DFT results

Formula, Space group, Case, experimental value, Theory, Remark, Volume per atom [Å3/atom]
Sc2InGaN4, "P3m1, no. 156", "P3m1 ordering, 20% unlike pairs", -, PET-OMat-S (machine-learned potential), -, 14.3
Hf4Zr2SiGeO16, "P-4m2, no. 115", -, -, DFT-PBEsol, -, 12.2
Pb2TiVS6, "Pmm2, no. 25", (001) in-plane biaxial strain of +0.8%, -, DFT (LDA), -, 21.0
Be2RuPt, P4/mmm, at 8 GPa, -, CHGNet 0.3.0 (machine-learned potential), -, 10.8
Ta2NbN3, P-62m, -, -, PET-OMat-S (machine-learned potential), -, 11.6
NaH2As3O9, P-1, +1% biaxial strain in the (001) plane, unstrained NaH2As3O9 (P-1): volume 11.56 Å³/atom (diffraction), SevenNet-l3i5+D3(BJ) (machine-learned potential), -, 11.9
CoCuAl3, "I4mm, no. 107", (001) in-plane biaxial strain of +2%, -, CHGNet 0.3.0 (machine-learned potential), -, 13.2
half-Heusler HfNiSi, -, -, -, PET-OMat-S (machine-learned potential), -, 16.0
MoSb2, Pnnm, -, -, DFT-PBEsol, -, 23.0
Pb5C3Ge2, "R3m, no. 160", external pressure of 3 GPa, -, DFT-PBE, -, 22.6
Ag2S, "Cmcm, no. 63", uniaxial strain ε = -1.5% along [100], unstrained Ag2S (P21/c): volume 18.95 Å³/atom (diffraction), DFT-PBEsol, -, 19.6
Pb4Nb2O9, "P-3m1, no. 164", -, -, DFT (r2SCAN), -, 15.9
MoAl5, "P6_322, no. 182", -, volume 15.43 Å³/atom (diffraction), rSCAN, -, 15.1
elpasolite Cs2LiYCl6, "Fm-3m, no. 225", uniaxial strain ε = -2.4% along [001], unstrained Cs2LiYCl6 (Fm-3m): volume 28.82 Å³/atom (diffraction), PET-OMat-S (machine-learned potential), -, 29.8
Ba2VNbO6, "P4/mmm, no. 123", -, -, MACE-MPA-0 (machine-learned potential), -, 14.0
Ba2SrTi3O9, "Amm2, no. 38", -, -, rigid-ion Morse (force field), doubtful, 12.6
Hf2WMo3N6, "P3m1, no. 156", external pressure of 3 GPa, -, MACE-MPA-0 (machine-learned potential), -, 10.6
NbMoSe2Te2, "P-6m2, no. 187", -, -, vdW-DF-cx, -, 23.3
VReS2Te2, P-6m2, -, -, PBE+D3(BJ), -, 18.8
CaF2-type CoSi2, -, -, volume 12.87 Å³/atom (diffraction), MACE-MPA-0 (machine-learned potential), -, 13.0
WGeSi, "Cm, no. 8", -, -, PET-OMat-S (machine-learned potential), -, 14.5
kesterite Cu2ZnSnS4, -, -, "volume 20.02 Å³/atom (293 K, diffraction)", DFT-PBE, -, 20.7
B2 RbBr, -, -, RbBr (Fm-3m): volume 40.65 Å³/atom (diffraction), DFT-PBEsol, -, 33.8
LiCu3Al4O8, "C2, no. 5", (010) in-plane biaxial strain of -0.5%, -, SevenNet-l3i5 (machine-learned potential), -, 11.7
Cd2Pb2S3Se, "P3m1, no. 156", -, -, PW91, -, 31.2
CsRbFe4As4, "Cmmm, no. 65", (100) in-plane biaxial strain of -2.4%, -, DFT-PBE, -, 20.8
MgRuP2, "R3m, no. 160", external pressure of 1 GPa, -, DFT-PBE, -, 20.6
Ni3Cu3Sn2, "R-3m, no. 166", external pressure of 5 GPa, -, PET-OMat-S (machine-learned potential), -, 13.2
Sr2TiNbO6, "P4/mmm, no. 123", (001) in-plane biaxial strain of -2%, -, DFT-PBE, -, 12.5
Ge4S2SeTe, "Pm, no. 6", (001) in-plane biaxial strain of +3%, -, DFT (LDA), -, 22.2
CuPtNiGa, F-43m, -, -, MACE-MPA-0 (machine-learned potential), -, 13.2
Pt5InP, P4/mmm, +1% biaxial strain in the (110) plane, -, DFT-PBE, -, 16.3